Task: estimate the PBEsol+SOC result for YPt2Ga2 (space group P4/nmm).
Answer: electronic DOS in a window of about ±0.4 eV centered on the Fermi energy 0.503 states/eV per atom

Task: estimate the HSE result for Cr3Si-type Nb3Si (remark: doubtful: it includes the strain energy of another functional's geometry).
Answer: E_f -0.5 eV/atom

Task: estimate the PET-OMat-S (machine-learned potential) result for Zr8Rh2FeNi (space group P422) (1 + 1 superlattice).
Answer: incompressibility 113 GPa

Q: What does GGA-PBEsol give for Mn2FeCo (space group Amm2) ((1+1) SL)?
A: The electronic DOS in a window of about ±0.4 eV centered on the Fermi energy is 1.301 states/eV per atom.

Task: estimate the LDA result for MnRhCoGa (space group F-43m).
Answer: E_f -0.3 eV/atom

Q: What does HSE give for zincite (ZnO)?
A: The volume is 12 A^3/atom.
In experiments on it, the volume is 11.90 Å³/atom (298 K, diffraction).

Q: What does PET-OMat-S (machine-learned potential) give for Zr4SiGe (space group P4/nbm) ((1+1) SL)?
A: The polycrystalline shear modulus in the Voigt-Reuss-Hill approximation is 86.71 GPa, the polycrystalline Young's modulus (Hill) is 210.2 GPa, the ν_VRH is 0.212, the polycrystalline longitudinal elastic wave velocity vl is 6.042 km/s, the transverse wave speed cT in a polycrystalline solid is 3.652 km/s and the Debye temperature from elastic wave velocities is 444.1 K.

Task: estimate the PET-OMat-S (machine-learned potential) result for Mn2FePb3 (space group Cmmm).
Answer: volume 19 A^3/atom